## InMg<sub>2</sub>N<sub>4</sub>P (Pmn2<sub>1</sub>, orthorhombic)
GW (G0W0@r²SCAN) results
theoretical direct gap E<sub>g</sub>^dir: 3.66 eV
quasi-particle pole strength at the valence band top: 0.78
quasiparticle residue at the bottom of the conduction band: 0.82
theoretical band gap with SOC: 3.63 eV
theoretical direct band gap with SOC: 3.66 eV

## monoclinic NaSbS2 (C2/c)
HSE06 results
theoretical direct gap E<sub>g</sub>^dir: 1.59 eV
theoretical band gap with SOC: 1.51 eV
theoretical direct band gap with SOC: 1.51 eV
experiment: band gap = 1.73 eV (monoclinic, powder, 300 K, UV-Vis diffuse reflectance); NaSbS2 (alloy, Fm-3m): smallest direct gap = 2.0 eV (film, optical absorption)

## cubic RbCdF3 (Pm-3m)
HSE06 results
theoretical direct gap E<sub>g</sub>^dir: 7.00 eV
theoretical band gap with SOC: 5.22 eV

## IPo (C2/m, monoclinic)
r²SCAN+rVV10 results
theoretical direct gap E<sub>g</sub>^dir: 1.02 eV
theoretical band gap with SOC: 0.36 eV

## Ca<sub>2</sub>P<sub>2</sub>S<sub>6</sub> (P2<sub>1</sub>/c, monoclinic)
r2SCAN results
theoretical direct gap E<sub>g</sub>^dir: 3.53 eV

## Ni<sub>2</sub>Se<sub>4</sub>W (I-42m, tetragonal)
HSE06 results
theoretical direct gap E<sub>g</sub>^dir: 1.76 eV

## NASICON-type silver zirconium phosphate
r2SCAN results
theoretical direct gap E<sub>g</sub>^dir: 4.42 eV

## C16H10CrO6S (P21/m)
r²SCAN+rVV10 results
theoretical direct gap E<sub>g</sub>^dir: 2.17 eV

## Be2Ge2AsP3 (C2)
GW (G0W0@r²SCAN) results
theoretical direct gap E<sub>g</sub>^dir: 2.01 eV
quasi-particle pole strength at the valence band top: 0.78
quasiparticle residue at the bottom of the conduction band: 0.79
theoretical band gap with SOC: 1.66 eV
theoretical direct band gap with SOC: 1.97 eV

## C5H6ClCrNO3 (Cc)
HSE06 results
theoretical direct gap E<sub>g</sub>^dir: 4.22 eV
theoretical band gap with SOC: 4.22 eV

## O<sub>9</sub>P<sub>3</sub>Tl (Cc, monoclinic)
HSE06 results
theoretical direct gap E<sub>g</sub>^dir: 4.80 eV
theoretical band gap with SOC: 4.80 eV
theoretical direct band gap with SOC: 4.80 eV

## IrO<sub>6</sub>SbSr (P-31c, trigonal)
HSE06 results
theoretical direct gap E<sub>g</sub>^dir: 1.52 eV